With r2SCAN+rVV10, we obtain for NbP2Se7 in Cmce, #64 a total magnetic moment per atom of 0.00 μB/atom.
With r2SCAN+rVV10, we obtain for WZn3As4 in P3m1, #156 a total magnetic moment per atom of 0.00 μB/atom.
Calculations on Fe2HfSe4 in R-3m with r2SCAN+rVV10 yield a total magnetic moment per atom of 0.00 μB/atom.
Calculations on Zn3GaN3 in P6_3/mmc, #194 with r2SCAN yield a total magnetic moment per atom of 0.00 μB/atom.
With r2SCAN, we obtain for Zr2W2Mn3 in P6/mmm a total magnetic moment per atom of 0.00 μB/atom.
Calculations on HfAl4GeSb in Amm2, #38 with r2SCAN yield a total magnetic moment per atom of 0.00 μB/atom.
Calculations on TiAs in Fm-3m, #225 with r2SCAN+rVV10 yield a total magnetic moment per atom of 0.00 μB/atom.
When Fe2MnAl (Fm-3m) is measured, the saturation moment per atom is 0.33 μB (spontaneous magnetisation). With r2SCAN, we obtain for Fe2MnAl in Amm2, #38 a total magnetic moment per atom of 2.00 μB/atom.
Calculations on AuPO3 in Pnna with r2SCAN yield a total magnetic moment per atom of 0.00 μB/atom.
Calculations on Fe2MoO6 in Cmc2_1, #36 with r2SCAN+U yield a total magnetic moment per atom of 0.00 μB/atom.
Calculations on GeTcO4 in Cmmm, #65 with r2SCANh yield a total magnetic moment per atom of 0.00 μB/atom.
Calculations on chalcopyrite CdSnSb2 with r2SCAN+rVV10 yield a total magnetic moment per atom of 0.00 μB/atom.
With r2SCAN, we obtain for CsK4GeO4(NH2) in C2, #5 a total magnetic moment per atom of 0.00 μB/atom.
Calculations on Cs10Sn4Te3 in I-42m with r2SCAN+rVV10 yield a total magnetic moment per atom of 0.00 μB/atom.
Calculations on RhSiSb in P4/nmm, #129 with r2SCAN+rVV10 yield a total magnetic moment per atom of 0.00 μB/atom.
With r2SCAN+rVV10, we obtain for LaMg3InAs4 in P3m1 a total magnetic moment per atom of 0.00 μB/atom.